SrCd2Si2 in P-3m1 by MACE-MPA-0 (machine-learned potential) => volume 26 Å³/atom
α-silver difluoride in Pbca, -1% [100] uniaxial strain by r2SCAN+D3(BJ) => theoretical E_g 0.0 eV; vs measured: unstrained AgF2 (alpha-AgF2, Pbca): band gap 2.2 eV (ceramic, spectroscopic ellipsometry)
Ca2SnSb in Amm2, +2.4% (010) biaxial strain, out-of-plane dimension fixed by MACE-MPA-0 (machine-learned potential) => energy difference ΔE with respect to the unstrained lattice 8.254 meV atom⁻¹, avg. in-plane stress (+ = tension) 1.710 GPa
tetragonal lead titanium oxide, -0.8% isotropic strain within the (001) plane by DFT-PBEsol => energy difference ΔE with respect to the unstrained lattice 0.359 meV atom⁻¹, avg. in-plane stress (+ = tension) -0.805 GPa
alpha-Sn in Fd-3m, -0.75% biaxial strain in the (001) plane by GFN1-xTB (tight binding) => lowest ω_opt(Γ) (< 0 if imaginary) 213.9 cm⁻¹
HfAuGa in P-6m2, +3% isotropic strain within the (0001) plane by DFT-PBE => DOS within ~0.2 eV of E_F 0.470 states/eV per atom, energy difference ΔE with respect to the unstrained lattice 25.98 meV atom⁻¹, avg. in-plane stress (+ = tension) 7.421 GPa
CsLaAsCl in R3m by PBE0@PBE => theoretical E_g 3.0 eV
ordered In0.4Ga0.4Al0.2N in C222_1, -1% [010] uniaxial strain by DFT-PBE => theoretical E_g (direct) 0.707 eV
MgTiO3 in Pm-3m by MACE-MPA-0 (machine-learned potential) => volume 11 Å³/atom; vs measured: MgTiO3 (R-3): volume 10.25 Å³/atom (diffraction)
Sr2ZrPbO6 in P4/mmm by SevenNet-l3i5 (machine-learned potential) => lowest ω_opt(Γ) (< 0 if imaginary) -88.05 cm⁻¹
NiHgF3 in Pm-3m by DFT-PBEsol (remark: doubtful) => K_0 91 GPa
zinc-blende gallium(III) nitride, +0.8% isotropic strain within the (001) plane by MACE-MPA-0 (machine-learned potential) => volume 12 Å³/atom; vs measured: unstrained GaN (P63mc): volume 11.52 Å³/atom (diffraction)
TaMoIr3Co3 in Amm2, +1.5% (010) biaxial strain, out-of-plane dimension fixed by DFT-PBE => DOS within ~0.2 eV of E_F 0.753 states/eV per atom
TlInNP in R3m by DFT-PBEsol => theoretical E_g 0.0 eV
tetragonal sodium aluminium hydride by PET-MAD-S 1.6 (machine-learned potential) => lowest ω_opt(Γ) (< 0 if imaginary) 122.2 cm⁻¹
Ga2AlP3 in Cm, Cm order with 44% unlike pairs by SCAN (remark: doubtful: it includes the strain energy of another functional's geometry) => formation energy -0.6 eV/atom
La3Pd5Ni2As4 in C2/m by DFT-PBE => theoretical E_g sampled on the k-grid (possibly larger than the full-zone gap, set to 0 when less than 0.1 eV) 0.00 eV
calcium iridate (CaIrO3) in I4/mcm by DFT (LDA) => volume 11 Å³/atom; vs measured: CaIrO3 (Cmcm): volume 11.34 Å³/atom (diffraction)
Ta2V2CN3 in C2/m by MACE-MPA-0 (machine-learned potential) (remark: without LO-TO splitting) => maximum zone-center phonon frequency (no LO-TO splitting) 714 cm⁻¹
MgPbS2 in Pmmn, +2% [100] uniaxial strain, lateral dimensions fixed by DFT (LDA) => theoretical E_g 1.1 eV
HfTi3O8 in Cm by DFT-PBE => d_min(Hf–first shell) 1.952 Å, first-shell Hf bond distance (max.) 2.341 Å
PbSnSe2 in P4mm by rev-vdW-DF2 => volume 28 Å³/atom
Li4Au2GePb in R3m by DFT-PBEsol => volume 16 Å³/atom
Sc2Al3BN6 in Cm by PET-OMat-S (machine-learned potential) => formation energy -1.3 eV/atom